Calculated properties

CdFeF5 (#71); r2SCAN+U; calculated bandgap 3.42 eV
β-NaFeO2-type MgSnN2; DFT-HSE06; calculated bandgap 2.27 eV; vs lab value: MgSnN2 (alloy, Fm-3m): band gap = 2.3 eV
CrNi2B3 (#63); DFT-PBE; calculated bandgap 0.00 eV
Ca2HgO3 (#166); DFT-HSE06; calculated bandgap 3.51 eV
CsTlTi2O5 (Cm); HSEsol; calculated bandgap 4.18 eV
Pt2B (#225); DFT-r2SCAN; calculated bandgap 0.00 eV
LiSO3F (#12); r2SCAN+rVV10; calculated bandgap 6.83 eV
LaOF (P42/mmc); DFT-HSE06; calculated bandgap 6.13 eV
CsMn3CoP3 (#25); DFT-r2SCAN; calculated bandgap 0.00 eV
Lu2MgSe4 (#227); DFT-HSE06; calculated bandgap 2.26 eV
BiSiS3 (P21/c); DD-RSH-CAM with spin-orbit coupling; calculated bandgap 1.98 eV
Zr2NiAs2 (#194); DFT-HSE06; calculated bandgap 0.00 eV
Cs4MnS4 (#10); DFT-r2SCAN; calculated bandgap 1.69 eV
TlLuS2 (#166); DFT-HSE06; calculated bandgap 1.72 eV
Pa3Ir3Sb4 (I-43d); DFT-r2SCAN; calculated bandgap 0.46 eV
BaHfSe3 (#62); DFT-HSE06; calculated bandgap 1.07 eV
RbAlSb2 (#8); DFT-HSE06; calculated bandgap 1.60 eV
MgZn2Be3Se6 (#21); r2SCANh; calculated bandgap 3.72 eV
K2AgCuO4 (#65); r2SCAN+rVV10; calculated bandgap 0.88 eV
SrCuScS3 (#11); HSEsol; calculated bandgap 1.41 eV; vs lab value: SrCuScS3 (Cmcm): band gap = 2.24 eV (powder, diffuse reflectance)
Li4TiO4 (Cmcm); DFT-r2SCAN; calculated bandgap 5.20 eV
Ca2Co2Si (#15); DFT-r2SCAN; calculated bandgap 0.00 eV
Gd(NO3)(OH)2 (#4); r2SCAN+rVV10; calculated bandgap 4.11 eV
LiPF6 (#148); an optimally tuned hybrid; calculated bandgap 15.02 eV
NaScZrS4 (P21/m); DFT-r2SCAN; calculated bandgap 1.58 eV
Cs2PbF6 (#225); HSEsol; calculated bandgap 6.08 eV
PbLuAgF6 (#174); DD-r2SCANH with spin-orbit coupling; calculated bandgap 7.03 eV
PbLu2Se4 (#36); HSE06+D3; calculated bandgap 1.87 eV
Ba2LuNbO6 (#12); DFT-HSE06; calculated bandgap 4.54 eV
Si2H6Se (P42nm); r2SCAN+D4; calculated bandgap 4.34 eV
BaTi2OTe2 (#123); DFT-r2SCAN; calculated bandgap 0.00 eV
V2MoO8 (#1); DFT-HSE06; calculated bandgap 2.60 eV